First-principles data

cubic NaLaZr2O6 (Fm-3m, cubic); PBEsol; ρ_calc: 5.303 g/cm^3; mean nearest-neighbor separation: 2.220 Å; cell parameter a: 8.201 Å; shortest distance between zirconium and a neighbouring atom: 2.050 Å
orthorhombic Cs2PbO3 (Cmcm, orthorhombic), (001) in-plane biaxial strain of +1%; PBEsol; cell parameter a: 11.38 Å; cell length b: 7.836 Å; lattice parameter c: 6.047 Å; ρ_calc: 6.416 g/cm^3; mean nearest-neighbor separation: 2.398 Å; shortest Pb–neighbor distance in the first coordination shell: 2.049 Å
trigonal TaMoS2Se2 (P3m1, trigonal); LDA; E_f: -0.99 eV atom⁻¹
cubic CsKSnCl6 (F-43m, cubic), [001] axis strained uniaxially by -2.4%; MS2; ΔE vs. the undeformed cell: 0.786 meV/atom; stress along the uniaxial loading direction (positive for tension): -0.309 GPa
orthorhombic BaZn2Si2 (Imm2, orthorhombic); PET-MAD-S 1.6 (machine-learned potential); VRH shear modulus G: 35.75 GPa; E_Hill: 89.25 GPa
tetragonal La2ScAlO6 (P4/mmm, tetragonal); CHGNet 0.3.0 (machine-learned potential); average volume per atom: 12.4 Å3/atom
rhombohedral ScZnAlO4 (R3m, rhombohedral), -3% biaxial (0001) strain at constant perpendicular cell length; vdW-DF-cx (remark: doubtful); harmonic mean of the directional hole effective masses: 1.911 m0
trigonal GeSi2C3 (P3m1, trigonal); PBEsol; bulk modulus B: 211 GPa
InS, two-dimensional crystal, uniaxial strain ε_xx = +4.5%, x ∥ shortest lattice vector; PBEsol; E_vac − E_CBM: 4.68 eV
rhombohedral In3AlO6 (R3, rhombohedral), (0001) in-plane biaxial strain of +0.8%; PET-OMat-S (machine-learned potential); ΔE vs. the undeformed cell: 1.627 meV/atom; half-trace of the in-plane stress tensor (compression negative): 2.715 GPa
hexagonal Nb4C3Hf (P63/mmc, hexagonal), (0001) in-plane biaxial strain of -3%; PBEsol; strain perpendicular to the (0001) plane: 1.980 %
rhombohedral Ba3CoGaO6 (R-3c, rhombohedral); r2SCAN; highest spin magnetic moment among all atomic sites: 0.000 μB
Ruddlesden–Popper Li2SrNb2O7 (Cmcm, orthorhombic), (001) in-plane biaxial strain of +1.5%; PBE; ΔE vs. the undeformed cell: 3.359 meV/atom; half-trace of the in-plane stress tensor (compression negative): 3.068 GPa
cubic KLaTi2O6 (Fm-3m, cubic); HSEsol; calculated direct gap E_g,dir: 3.123 eV
cubic Mn3GaN (Pm-3m, cubic), (001) in-plane biaxial strain of +1.6%; PBEsol; average volume per atom: 10.6 Å3/atom; vs experimental value: unstrained Mn3GaN (Pm-3m): volume = 11.85 Å³/atom (diffraction)
cubic TiTaRu2 (Fm-3m, cubic); r2SCAN; average Fermi velocity: 3.557 10⁵ m/s